DFT results

| Formula | Space group | Case | Functional | Result | experiment |
|---|---|---|---|---|---|
| wurtzite BAs | P63mc, hexagonal | - | r²SCAN+rVV10 | total magnetic moment per atom 0.00 μB per atom | - |
| Ni3InGeSi | P-6m2, hexagonal | element: In | a learned potential, harmonic, on a structure that the potential relaxed and DFT didn't | lowest zone-center optical phonon frequency (MLIP, imaginary shown as negative) 65 cm⁻¹; ω_max(Γ) (MLIP, no LO-TO splitting) 375 cm⁻¹; lowest cell-doubling zone-boundary phonon frequency (MLIP, imaginary modes shown as negative) 56 cm⁻¹; largest imaginary phonon frequency from a machine-learning potential (given as negative, 0 if none) 0 cm⁻¹; highest phonon wavenumber calculated with a machine-learning force field 401 cm⁻¹; ⟨ω_ph⟩ (ML potential) 194 cm⁻¹ | - |
| Cs2Te2S | Cc, monoclinic | - | r²SCAN+rVV10 | bulk modulus B_0 13 GPa | - |
| BeGaNS | P3m1, trigonal | temperature: 300, grain: 20 | r²SCAN | largest eigenvalue of κ_lat (r2SCAN, phonon BTE, T = 300 K) 87.57 W/m-K; average LTC at 300 K excluding isotope scattering, from r2SCAN Boltzmann transport calculations 75.63 W/m-K; four-phonon scattering rate of heat-carrying phonons normalized to their total rate at 300 K (Boltzmann equation, r2SCAN functional) 3.8 %; mean free path above which phonons carry half of the heat at 300 K (Boltzmann transport, r²SCAN) 118.2 nm; κ_ph,a (300 K, r2SCAN BTE) 87.57 W/m-K; phonon thermal conductivity along b at 300 K from r²SCAN Boltzmann transport calculations 87.57 W/m-K | - |
| trirutile-type MgTa2O6 | - | - | HSE06 | computed minimum direct band gap 4.48 eV | optical gap = 4.28 eV (at an unstated temperature, from the absorption edge in transmission, on a single crystal) |
| RbBaBi | P-62m, hexagonal | temperature: 300 | Boltzmann equation in PET-MAD, on a structure that the potential relaxed and DFT didn't | mean lattice thermal conductivity κ_L at 300 K (BTE, machine learning potential) 0.51 W/m-K; BTE-calculated κ_latt in the direction of easiest heat flow at 300 K (ML interatomic potential) 0.53 W/m-K; κ_L along the lowest-κ direction at 300 K (MLIP, BTE) 0.49 W/m-K; highest-to-lowest directional ratio of lattice thermal conductivity κ_l at 300 K obtained by solving the BTE with a machine learning potential (MLP) 1.08; direction-averaged LTC in the isotopically pure limit at 300 K (MLP-based phonon BTE) 0.51 W/m-K; average fractional linewidth Γ/ω at T = 300 K from the phonon BTE with an ML potential 4.12 % | - |
| IrTe3 | Pnnm | - | r²SCAN+rVV10 | ρ 9.24 g/cm³; energy above the convex hull of competing phases -11 meV atom⁻¹; cohesive energy of the solid 4.06 eV per atom | IrTe3 (phase not stated): density = 9.5 g/cm³ (298 K) |
| Nd2BiO2 | I4/mmm, tetragonal | - | PBEsol | formation energy from the elements -2.61 eV per atom | - |
| BaGaSi5 | Pnma | - | PBEsol | cell volume per atom 20.2 Å³/atom | - |
| CsKHg2Cd4Te7 | Cmm2, orthorhombic | temperature: 300 | Boltzmann equation in r²SCAN | average frequency-normalised phonon linewidth at 300 K (Boltzmann transport, r2SCAN) 8.62 % | - |
| TiTa2SbTe6 | Fmm2, orthorhombic | - | r²SCAN+rVV10 | shear modulus μ 70 GPa; E 170 GPa | - |
| Cu3NiO6 | Cmmm | - | r²SCAN | cell volume per atom 9.7 Å³/atom | - |
| Rb2SnTe4 | Pnma, orthorhombic | temperature: 300 | Boltzmann equation in PET-MAD, on a structure that the potential relaxed and DFT didn't | mean lattice thermal conductivity κ_L at 300 K (BTE, machine learning potential) 0.23 W/m-K; BTE-calculated κ_latt in the direction of easiest heat flow at 300 K (ML interatomic potential) 0.30 W/m-K; κ_L along the lowest-κ direction at 300 K (MLIP, BTE) 0.18 W/m-K; highest-to-lowest directional ratio of lattice thermal conductivity κ_l at 300 K obtained by solving the BTE with a machine learning potential (MLP) 1.66; direction-averaged LTC in the isotopically pure limit at 300 K (MLP-based phonon BTE) 0.23 W/m-K; average fractional linewidth Γ/ω at T = 300 K from the phonon BTE with an ML potential 6.70 % | - |
| Sr3Ag8TiNb3O13(010) surface | C2, monoclinic | - | r²SCAN+rVV10 | surface energy 1.21 J/m^2 | - |
| Bi3Te4 | R-3m, rhombohedral | - | r²SCAN | spin polarization P of the electric current (P < 0 for minority spin) 0.00 %; smallest principal plasma frequency 3.07 eV; highest Drude plasma frequency along any direction 4.73 eV; ρλ product 21.1 10⁻¹⁶ Ω m²; ρλ along the best axis 17.8 10⁻¹⁶ Ω m²; ρλ figure of merit along the least favorable axis 33.9 10⁻¹⁶ Ω m² | - |
| Na2CdZnP2 | Pmma, orthorhombic | temperature: 300 | Boltzmann equation in PET-MAD, on a structure that the potential relaxed and DFT didn't | relative coherence contribution to the lattice thermal conductivity at 300 K (BTE, machine-learned potential) 23.32 %; relative contribution of four-phonon processes to the scattering of heat-carrying modes at 300 K, from the Boltzmann transport equation with a machine-learned potential 24.1 %; phonon mean free path at 50% cumulative lattice thermal conductivity at 300 K (BTE, machine-learning potential) 3.2 nm; lattice contribution to the a-axis thermal conductivity at 300 K (MLFF + BTE) 0.54 W/m-K; κ_lat along the b axis at 300 K from the phonon Boltzmann equation with a machine-learned potential 1.33 W/m-K; phonon thermal conductivity along the c axis at 300 K from the BTE with an ML potential 1.15 W/m-K | - |